[EAM (force field)] D022 TiAl3, -1.6% uniaxial strain along [110] (remark: doubtful: it relaxed to a cell whose proportions differ from the given one's by over 8%): average volume per atom = 17 Å³ per atom
[GGA-PBEsol] rhombohedral GaGeInO4 [R3m]: hole eff. mass (directional harmonic avg.) = 3.558 m0
[GLLB-SC] trigonal In2GaP3 [P3m1], -0.75% uniaxial strain along [0001]: theoretical band gap E_g = 1.3 eV
[GGA-PBE] ScAlO3 perovskite, -1.2% biaxial strain in the (001) plane (remark: without LO-TO splitting): highest Γ-point phonon frequency = 710 cm^-1
[GGA-PBE] cubic FePd [Pm-3m] (remark: not the ground state): average volume per atom = 14 Å³ per atom
[PW91] cubic LaAlO3, +0.8% uniaxial strain along [111]: average volume per atom = 11 Å³ per atom [experiment: unstrained LaAlO3 (Pm-3m): volume = 11.08 Å³/atom (diffraction)]
[GGA-PBEsol] orthorhombic CoPt2Ni [Cmmm], +1.5% biaxial strain in the (100) plane (remark: not the ground state): density of states within about 0.4 eV of the Fermi energy = 1.575 states/eV per atom, highest spin magnetic moment among all atomic sites = 1.862 μ_B, elastic strain energy = 7.623 meV per atom, average in-plane normal stress (+ tensile, − compressive) = 6.331 GPa
[PBE+D3(BJ)] hexagonal LiVNBr [P-6m2], at 4 GPa: average volume per atom = 12 Å³ per atom
[HSE] cubic perovskite PbTiO3, started as Pmmm: theoretical band gap E_g = 2.7 eV
[GGA-PBEsol] Sb4S3SeTe2, sheet, +4% uniaxial strain along a shortest lattice vector (remark: doubtful): ionization energy = 5.3 eV
[r2SCAN+rVV10] trigonal WMoS2Se2 [P3m1], +0.75% biaxial strain in the (0001) plane (remark: doubtful: it includes the strain energy of another functional's geometry): elastic strain energy = -1.947 meV per atom
[HSE] trigonal NaInBr4 [P3m1], -1.5% uniaxial strain along [11-20], other dimensions held: theoretical minimum direct energy gap = 0.512 eV